Simulation summary

indium(III) sulfide [No. 167]; DFT (LDA); energy relative to the C2/m phase: -19.68 meV per atom
Ta3V2CN4 [No. 187]; DFT-PBEsol (remark: without LO-TO splitting); maximum zone-center phonon frequency (no LO-TO splitting): 683 cm⁻¹
ordered Hf1.5Zr0.5CN [No. 99]; SCAN; E_f: -1.6 eV atom⁻¹
mercuric telluride [No. 136]; Stillinger-Weber (force field); lowest zone-center optical phonon frequency (negative if imaginary): 15.55 cm⁻¹
AuZrPO5 [No. 15]; SevenNet-l3i5 (machine-learned potential); E_f: -2.1 eV atom⁻¹
černýite (CCdTS), +2.4% [001] uniaxial strain; DFT-r2SCAN; lowest zone-center optical phonon frequency (negative if imaginary): 62.10 cm⁻¹
La2RhPtGa6 [Amm2]; PET-OMAD-S (machine-learned potential); E_f: -0.8 eV atom⁻¹
ordered La2Se1.5S1.5 [No. 26]; r2SCAN+SOC; E_f: -2.4 eV atom⁻¹
Ni2AuGa [P4/mmm], -2.4% biaxial strain in the (001) plane; DFT-r2SCAN (remark: without LO-TO splitting); maximum zone-center phonon frequency (no LO-TO splitting): 247 cm⁻¹
La2AsTe [R-3m], -0.5% biaxial strain in the (11-20) plane; DFT-PBEsol (remark: without LO-TO splitting); maximum zone-center phonon frequency (no LO-TO splitting): 177 cm⁻¹
FeRhCoSi [F-43m], +2% uniaxial strain along [001], other dimensions held; DFT-HSE06; DOS within ~0.2 eV of E_F: 0.126 states/eV per atom; spin polarisation of the electronic states near the Fermi level: 95.45 %; maximum local spin moment: 3.562 μB; energy relative to the unstrained structure: 4.210 meV per atom; σ (uniaxial, tension positive): 5.538 GPa
TiRhSn [No. 194], same cell size and shape as TiRhGe; DFT-r2SCAN; DOS within ~0.2 eV of E_F: 0.582 states/eV per atom; isotropically averaged Drude plasma energy: 5.735 eV; Drude ħω_p (ab-plane component): 4.041 eV; bare c-axis plasma frequency ω_p,c: 8.125 eV; direction-averaged resistivity scaling figure of merit (ρ_0λ): 8.780 10⁻¹⁶ Ω m²; (ρλ)_ab: 17.64 10⁻¹⁶ Ω m²
SnPS3 [No. 148], -3% [11-20] uniaxial strain, lateral dimensions fixed; DD-r2SCANH; calculated VBM–CBM gap: 2.2 eV
ScCo2ZnGe2 [No. 164]; TPSS; calculated VBM–CBM gap: 0.0 eV
ST12 germanium; GFN1-xTB (tight binding); average volume per atom: 22 Å³/atom [experiment: volume 20.45 Å³/atom (diffraction)]
wurtzite ZnS [P63mc], -1.2% uniaxial strain along [11-20]; PET-MAD-S 1.6 (machine-learned potential); average volume per atom: 20 Å³/atom [experiment: unstrained ZnS (P63mc): volume 19.81 Å³/atom (diffraction)]